DFT results

formula, space group, system, method, remark, result, measured
(10-11) 6H-BaTcO3 surface, -, -, r2SCAN, "on (10−11), next to Tc", DFT-r2SCAN energy of side-by-side H2 dissociation products -0.44 eV, -
Cu16In7HfO32, C2, -, r2SCAN+U, the magnetic order is undecided, magnetic moment 0.16 μB/atom, -
HfNb5C6, C2/m, -, r2SCAN, -, bulk modulus B0 301 GPa, -
wurtzite-stannite Cu2ZnSnS4, -, -, r2SCAN+rVV10, -, atomic volume 19.6 Å3/atom, "Cu2ZnSnS4 (I-4): volume = 20.02 Å³/atom (293 K, diffraction)"
Cd5OS4, I-4m2, phosphorus substitutional on sulfur, "the study of a defect (r2SCAN, along one configuration coordinate)", -, Huang-Rhys factor of the defect 10.5; width of the acceptor-related luminescence band at room temperature 0.31 eV, -
Sn5Se7, C2/m, -, r2SCAN+rVV10, -, shear modulus μ 18 GPa; Young's modulus 47 GPa, -
La27Ir17Au, P1, -, r2SCAN, -, formation energy from the elements -0.74 eV atom⁻¹, -
CuGaSeS, I212121, -, r2SCAN, -, density ρ 5.04 g/cc; signed distance to the hull of all other phases (positive above) 8 meV atom⁻¹; energy of cohesion 3.69 eV atom⁻¹, -
Li2GeO3, Cmc21, -, HSE06+D3, -, atomic volume 10.2 Å3/atom, volume = 10.66 Å³/atom (diffraction)
zircon-type LuVO4, I41/amd, -, r2SCAN, -, atomic volume 12.8 Å3/atom, "volume = 12.80 Å³/atom (298 K, diffraction)"
Nd2Ni2Ag, Cmmm, -, r2SCAN, -, formation energy from the elements -0.30 eV atom⁻¹, -
(10-10) rhombohedral perovskite KNbO3 surface, -, -, r2SCAN, -, surface energy σ 0.91 J m-2, -
ordered Hg0.25Zn0.75Se, P-43m, -, r2SCAN, -, shear modulus μ 24 GPa; Young's modulus 64 GPa, -
ordered In0.5GaAl0.5O3, C2/c, -, r2SCAN+rVV10, -, shear modulus μ 79 GPa; Young's modulus 207 GPa, -
HoTe3, Cmcm, -, "r2SCAN+rVV10, from the Fermi surface", -, average plasma frequency ωp 6.04 eV, -
Mg(ClO4)2·2H2O, C2/m, -, r2SCAN+rVV10, -, depth of the hole polaron level 3.34 eV; EST (hole) 1.486 eV, -
(411) Cu8Au surface, I4/mmm, -, r2SCAN, -, surface energy σ 1.59 J m-2, -
Cs2SeS, P31m, (10-12) surface, r2SCAN, -, surface energy σ 0.21 J m-2, -
NbGeSb, P4/nmm, interstitial He, r2SCAN, -, binding energy of an extra helium atom to the host lattice -2.78 eV; volume change on inserting one He atom 6.8 Å³; net cell magnetic moment change ΔM for one added He atom 0.00 Bohr magnetons, -
CaSiTeO6, P312, -, an estimate of Ce³⁺'s light (r2SCAN+U ΔSCF and a learned potential's force constants), -, estimated Stokes shift of the Ce³⁺ emission 0.40 eV; estimated spectral width of each of the two luminescence bands of trivalent cerium at 300 K 288 meV, -
ZnScGaO4, C2/m, -, r2SCAN+rVV10, -, shear modulus μ 67 GPa; Young's modulus 178 GPa, -
Sn8Ge7TaF48, Fmmm, -, r2SCAN0, -, formation energy from the elements -2.64 eV atom⁻¹, -
ordered Ag2Te0.5S2.5, I4/m, -, r2SCAN+rVV10, -, formation energy from the elements -0.06 eV atom⁻¹, -
ordered Cd0.25Zn0.75Te, P-43m, chlorine in an interstitial position, r2SCAN+rVV10, with the framework broken, binding energy of an extra chlorine atom to the host lattice -0.63 eV, -
(001) Ti3MoC3 surface, Cmcm, -, PBEsol, -, E_vac − EF 4.22 eV, -
ZrNi4Sn, F-43m, -, r2SCAN, -, density ρ 9.11 g/cc; signed distance to the hull of all other phases (positive above) 28 meV atom⁻¹; energy of cohesion 4.93 eV atom⁻¹; DOS at the Fermi level 0.82 per eV per atom, -
ZrTiC2, R-3m, (10-14) surface, PBEsol, -, surface energy σ 1.78 J m-2, -
MgTa2N3, P63/mcm, interstitial Li, a hydrogen-like model (on r2SCAN's band mass), a hydrogen-like estimate, "donor ionization energy 0.00 eV; trap depth of the deepest defect level, relative to the nearest band edge 0.00 eV", -
Pd5ZnS, P4/mmm, -, r2SCAN, -, formation energy from the elements -0.36 eV atom⁻¹, -
GaV3O8, Cm, -, r2SCAN+U, the magnetic order is undecided, largest site-resolved magnetic moment 0.86 Bohr magnetons; saturation magnetic polarisation Js 0.17 T; energy gain of the FM state over the most stable alternative spin configuration 1 meV per magnetic atom, -
Y17NiZr6O36, P1, -, r2SCAN, -, formation energy from the elements -3.65 eV atom⁻¹, -
ordered Ba0.875Sr0.125As2S4, P1, -, HSEsol, -, formation energy from the elements -0.80 eV atom⁻¹, -